DFT results

ZrSn2S6 in P-3m1, Hf(Zr), 1 in every 4 substituted by PBE+D3(BJ) → lattice constant a 3.655 Å, lattice constant c 17.35 Å, mean distance from the doped site to its 6 nearest neighbours 2.543 Å, change in volume per atom -0.057 %
Ti2Pt3Se10 in P-3m1, Al(Pt) (site 1 of 2), 11.1% Al-doped by PBE+D3(BJ) → lattice constant a 3.658 Å, lattice constant c 26.66 Å, mean distance from the doped site to its 6 nearest neighbours 2.525 Å, change in volume per atom 0.185 %
YAgO2 in P63/mmc, Mg substituting for Ag, under +1.2% of biaxial strain in the (0001) plane (on the ordered crystal's own axes), 1 in 8 by PBE → lattice constant a 3.574 Å, lattice constant c 12.35 Å, mean distance from the doped site to its 2 nearest neighbours 1.943 Å, change in volume per atom -0.131 %
WMoGeSi3 in Amm2 by PBEsol → lattice constant a 4.565 Å, lattice constant b 4.563 Å, lattice constant c 7.914 Å, density 8.797 g/cm³, mean distance to the nearest neighbour 2.606 Å, shortest distance between two atoms 2.583 Å
Al4PAs3 in Pmm2 by r²SCAN → lattice constant a 3.977 Å, lattice constant b 7.955 Å, lattice constant c 5.623 Å
Sr3Sc2Cu2O5S2 in I4/mmm, Se(S), 1 in every 4 substituted by PBEsol → lattice constant a 4.054 Å, lattice constant c 25.74 Å, mean distance from the doped site to its 4 nearest neighbours 2.533 Å, change in volume per atom 1.355 %
Cd3Hg2Te5 in I-4m2, As(Te) (next to 4 Cd), 10% As-doped by PBE → lattice constant a 4.662 Å, lattice constant c 32.78 Å, mean distance from the doped site to its 4 nearest neighbours 2.635 Å, change in volume per atom -2.457 %
InAlPAs in Pm, Pb substituting for In (site 2 of 3), 1 in 6 by r²SCAN → lattice constant a 7.085 Å, lattice constant b 4.108 Å, lattice constant c 10.13 Å, mean distance from the doped site to its 4 nearest neighbours 2.717 Å, change in volume per atom 1.672 %
Cs2AgInCl6 double perovskite in Fm-3m by PBEsol → lattice constant a 10.37 Å, density 4.172 g/cm³, mean distance to the nearest neighbour 2.770 Å, mean distance from Cs to its 12 nearest neighbours 3.668 Å; vs experiment: a = 10.481 Å (cubic double perovskite (elpasolite), powder XRD)
18R-ZnS by PBEsol → lattice constant a 3.787 Å, lattice constant c 55.76 Å; vs experiment: a = 3.82, c = 46.8 Å (15R, hexagonal axes)
Ge5Sn7 in Cm, As substituting for Sn (site 2 of 7), 7.14% As by PBEsol → lattice constant a 22.62 Å, lattice constant b 4.356 Å, lattice constant c 7.135 Å, mean distance from the doped site to its 4 nearest neighbours 2.634 Å, change in volume per atom -1.030 %
Ru2Rh3NiAl6 in Pmmm by PBE → lattice constant a 3.034 Å, lattice constant b 4.184 Å, lattice constant c 12.59 Å, density 7.602 g/cm³, mean distance to the nearest neighbour 2.555 Å, mean distance from Ru to its 8 nearest neighbours 2.586 Å
AsAlO3 in R3m by PBE → lattice constant a 5.351 Å, lattice constant c 7.013 Å, density 4.293 g/cm³, mean distance to the nearest neighbour 1.853 Å, mean distance from As to its 3 nearest neighbours 1.860 Å
YScGa4N6 in Cm, Zn(Ga) (site 2 of 2), 25% Zn-doped by PBEsol → lattice constant a 5.805 Å, lattice constant b 10.16 Å, lattice constant c 5.195 Å, mean distance from the doped site to its 4 nearest neighbours 1.997 Å, change in volume per atom 0.734 %
Nb4CoSi in P4/mcc, Al substituting for Si, 1 in 4 by PBEsol → lattice constant a 6.152 Å, lattice constant c 4.974 Å, mean distance from the doped site to its 10 nearest neighbours 2.671 Å, change in volume per atom 0.849 %
rock-salt ZrN in Fm-3m by PBE → lattice constant a 4.594 Å, density 7.208 g/cm³, mean distance to the nearest neighbour 2.297 Å, mean distance from Zr to its 6 nearest neighbours 2.297 Å; vs experiment: a = 4.61 Å (rock salt), density = 7.3 g/cm³ (rocksalt, X-ray density)
TaMoSe3Te in P3m1, P(Se) (site 1 of 3), 1 in every 12 substituted by rev-vdW-DF2 → lattice constant a 3.425 Å, lattice constant c 13.27 Å, mean distance from the doped site to its 3 nearest neighbours 2.429 Å, change in volume per atom -0.449 %
PbSnSe2 in R-3m, Ag(Pb), 1 in every 7 substituted by LDA → lattice constant a 4.187 Å, lattice constant c 20.61 Å, mean distance from the doped site to its 6 nearest neighbours 2.871 Å, change in volume per atom -1.978 %
Cd3SeTe2 in C2 by PBEsol → lattice constant a 7.542 Å, lattice constant b 4.496 Å, lattice constant c 10.07 Å
ScHf5 in P-62m by PBEsol → lattice constant a 5.490 Å, lattice constant c 4.978 Å, density 11.98 g/cm³, mean distance to the nearest neighbour 3.085 Å, shortest distance between two atoms 3.079 Å
TaNbN2 in P-6m2 by PBEsol → lattice constant a 2.930 Å, lattice constant c 11.46 Å
Pt2SSe3 in P3m1 by PBE+D3(BJ) → lattice constant a 3.724 Å, lattice constant c 9.545 Å
SnSi3 in R3m, Sb(Sn), 1 in every 7 substituted by r²SCAN → lattice constant a 4.030 Å, lattice constant c 19.96 Å, mean distance from the doped site to its 4 nearest neighbours 2.580 Å, change in volume per atom -0.389 %
Zr3Ag3In2 in Pmm2 by PBEsol → lattice constant a 4.999 Å, lattice constant b 6.302 Å, lattice constant c 5.059 Å
Sb4PTe5, 2D sheet, pair in the far arrangement by PBE → lattice constant a 8.378 Å, height between the outermost atoms 7.646 Å, shortest distance between the two P atoms 7.497 Å
HfZr4N5 in R-3m by PBEsol → lattice constant a 3.211 Å, lattice constant c 39.35 Å
ZrSn4S8Se2 in P3m1, Bi(Sn) (site 4 of 4), 8.33% Bi-doped by PBE+D3(BJ) → lattice constant a 3.704 Å, lattice constant c 29.27 Å, mean distance from the doped site to its 6 nearest neighbours 2.782 Å, change in volume per atom 0.902 %
As, Te(As) in a sheet, +2% in-plane biaxial strain, 1 in 32 substituted by LDA → lattice constant a 3.792 Å, lattice constant b 4.348 Å, height between the outermost atoms 2.764 Å, mean distance from the doped site to its 3 nearest neighbours 2.724 Å, change in area per atom 0.000 %
AlGa3O6 in R3 by PBEsol → lattice constant a 4.949 Å, lattice constant c 13.34 Å, density 5.846 g/cm³, mean distance to the nearest neighbour 1.908 Å, mean distance from Ga to its 6 nearest neighbours 2.005 Å
In5GaAs6 in Pm, Pb(In) (site 5 of 5), 1 in every 10 substituted by PBE → lattice constant a 7.537 Å, lattice constant b 4.347 Å, lattice constant c 10.63 Å, mean distance from the doped site to its 4 nearest neighbours 2.774 Å, change in volume per atom 1.914 %
CuAlO2 in Pna21 by PBEsol → lattice constant a 5.210 Å, lattice constant b 6.326 Å, lattice constant c 5.296 Å
tetragonal Fe2B in I4/mcm by PBEsol → lattice constant a 5.008 Å, lattice constant c 4.179 Å, density 7.763 g/cm³, mean distance to the nearest neighbour 2.124 Å, shortest distance between two atoms 2.089 Å; vs experiment: a = 5.1 Å (tetragonal), density = 7.43 g/cm³